DFT results

## SnNbS₄ [P3̄m1], Sb incorporated on the S sublattice (SbS) (next to 3 Nb), 25% Sb-doped
PBE+D3(BJ) results
mean density of states in a window of roughly ±0.4 eV centred on EF: 0.372 states/eV per atom

## Mg2Cd2ZnHgO6 [Cm]
LDA results
ΔH_mix relative to MgCdZnO₃ (Cm) and MgCdHgO₃ (Cm): 3.801 meV/atom

## Bi₂Li (0 1 0) [Cmcm], slab thickness = 15.3 Å
rVV10 results
remark: doubtful: it includes the strain energy of another functional's geometry
E_surf: 0.6 J m⁻²

## Ti (112̄0) [P6/mmm], slab thickness = 4.5 Å
PW91 results
calculated E_gap: 0.0 eV
experimental value: bulk Ti (hexagonal): band gap 0 eV (a metal, no gap)

## InGaS2 [P3m1], sheet, 1 layer
PBE+D2 results
remark: doubtful
ionisation energy: 6.2 eV

## RbBF₄ [Cmcm], neutral missing Rb atom (VRb), 36-atom supercell, elemental reference states
PBE results
remark: doubtful: it includes the strain energy of another functional's geometry
formation enthalpy: 7.5 eV

## wurtzite BeO (101̄0) [P6₃mc], slab thickness = 9.3 Å
HSE06@PBE results
calculated E_gap: 7.3 eV
experimental value: bulk BeO (P63mc): band gap 10.59 eV (ground-state structure, not zinc-blende)

## ScSbTe3, Pb substituting for Sc in a sheet, 1 in 4
LDA results
calculated largest energy gap near the Fermi level: 0.572 eV
calculated occupied-unoccupied gap: 0.000 eV

## GeSi13 [R3m], Al substituting for Si (site 5 of 13), 1 in 39
GFN1-xTB (tight binding) results
calculated largest energy gap near the Fermi level: 0.241 eV
calculated occupied-unoccupied gap: 0.000 eV

## InPd₃Au [Cm]
PBE results
mean atomic volume: 17 A^3/atom

## Ti2MoSi6 [C222], (001) surface, 6.5 Å film
PBEsol results
mean density of states in a window of roughly ±0.2 eV centred on EF: 0.861 states/eV per atom

## γ-CuI (1 1 0) [F4̄3m], slab thickness = 18.9 Å
HSE03 results
calculated minimum vertical band gap: 2.622 eV
experimental value: bulk CuI (sphalerite, F-43m): band gap 3.06 eV (298 K)

## CaGe, (001)-cut slab, ca. 8 Å thick, outermost calcium exchanged for gadolinium
r2SCAN results
work function Φ: 3.2 eV

## AlGa₂P₂As [P3m1], Mg incorporated on the Al sublattice (MgAl), 1 out of 4
r2SCAN results
substitution energy: 1.1 eV

## TaBiO₄ (1 1 0) [I4₁/amd], slab thickness = 10.5 Å
HSE06@PBE results
calculated minimum vertical band gap: 4.577 eV
experimental value: bulk TaBiO4 (P-1): band gap 2.77 eV (powder, UV-visible diffuse reflectance)

## GaAlP2 [R3m], (11-20) surface, 5.8 Å film
HSE06@PBE results
electron affinity (EA): 4.9 eV

## calcite-type FeBO₃, Mg incorporated on the Fe sublattice (MgFe), 1 out of 8
PBE results
M_tot per cell: 4 Bohr magnetons
largest single-site spin moment (m_max): 3.728 Bohr magnetons

## Ti₂FeS₂Se₂ [C2/m]
PBE results
DOS(EF): 0.525 states/eV per atom

## B₆P₅N [P31m]
PBEsol results
orientationally averaged effective hole mass (harmonic average): 0.384 m0
polycrystalline shear modulus in the Voigt-Reuss-Hill approximation: 177.1 GPa
VRH-averaged elastic modulus E: 405.5 GPa
highest Γ-point phonon frequency of the simulation cell: 870.4 cm-1
ΔH_mix relative to BN (P63mc) and BP (P63mc): 167.8 meV/atom
ν (Hill average): 0.145

## MoWGeSi₃ (0 1 0) [Amm2], slab thickness = 9.1 Å
r2SCAN results
E_surf: 2.2 J m⁻²

## In₃Al₃P₄As₂ [Cm]
PBEsol results
mass density: 4.106 g/cm³
nearest-neighbor distance averaged over all atoms: 2.433 angstrom
a-axis lattice constant: 15.05 angstrom
unit-cell parameter b: 4.043 angstrom
cell length c: 9.650 angstrom
β angle of the conventional unit cell: 105.6 deg

## Cu₄Zr₂ScHfSi₈ [I4mm]
PBE results
mean density of states in a window of roughly ±0.4 eV centred on EF: 0.410 states/eV per atom
ΔH_mix relative to HfZrCu₂Si₄ (P4mm) and ScZrCu₂Si₄ (P4mm): 0.758 meV/atom

## HgZnMg₂SeTe₃ [Aem2]
PBE results
calculated E_gap: 0.9 eV

## Ni₃CoSi₈ [Pm3̄m], neutral Si-on-Ni antisite (SiNi), 24-atom supercell, elemental reference states
LDA results
formation enthalpy: 3.4 eV

## InGaS3 [R3c], (11-20) surface, 9.5 Å film
PBEsol results
calculated minimum vertical band gap: 1.028 eV
experimental value: bulk InGaS3 (P61): band gap 2.73 eV (imaging spectroscopic ellipsometry)

## CuAl2-type RhZr₂ (1 0 1), slab thickness = 4.2 Å
PET-MAD-S 1.6 (machine-learned potential) results
E_surf: 1.8 J m⁻²

## SnCu₂Ag [P2₁/m]
LDA results
a-axis lattice constant: 4.841 angstrom
unit-cell parameter b: 4.346 angstrom
cell length c: 5.628 angstrom
mass density: 9.925 g/cm³
nearest-neighbor distance averaged over all atoms: 2.597 angstrom
β angle of the conventional unit cell: 91.89 deg

## Al₉Nb₃Ti₄ [P4/mmm], Mg incorporated on the Ti sublattice (MgTi) (site 3 of 3), 1 out of 8
PBEsol results
substitution energy: 1.1 eV

## Bi2Te3 [R-3m]
PET-OMAD-S+D3(BJ) (machine-learned potential) results
E_f: -0.2 eV/atom
experimental value: formation enthalpy -77.4 kJ/mol (298 K)

## Nb [Im-3m], Ta substituting for Nb, 1 in 32
LDA results
remark: doubtful: it includes the strain energy of another functional's geometry
substitution energy: 0.0 eV

## Al₄Cu, (001)-cut slab, roughly 12 Å in thickness, a {311} face of the cubic parent, outermost aluminum substituted with indium
PBE results
work function Φ: 3.9 eV

## zinc-blende GaSb [F-43m], Sn substituting for Sb, 1 in 16
PBEsol results
a-axis lattice constant: 6.109 angstrom
avg. dopant–NN distance (4 neighbors): 2.604 angstrom
volumetric strain based on volume per atom: -0.212 %